Calculations on Hg$_4$ZnSe$_5$ [R3m] with Boltzmann equation in r²SCAN yield a mean width of the phonons, as a share of their frequency, at 300 K by the Boltzmann equation in r2SCAN of 14.20 %. With r²SCAN+rVV10, we obtain for the (11-20) surface of Na3HgBi [R3m] a surface energy of 0.4 J/m2. With r²SCAN, we obtain for antiperovskite Ca3AuN a volume of 22 Å³/atom. In the lab, it shows a volume of 22.42 Å³/atom (diffraction). Calculations on LiNiSnO$_4$ [Imma] with r²SCAN+U yield an energy of formation of -1.7 eV/atom.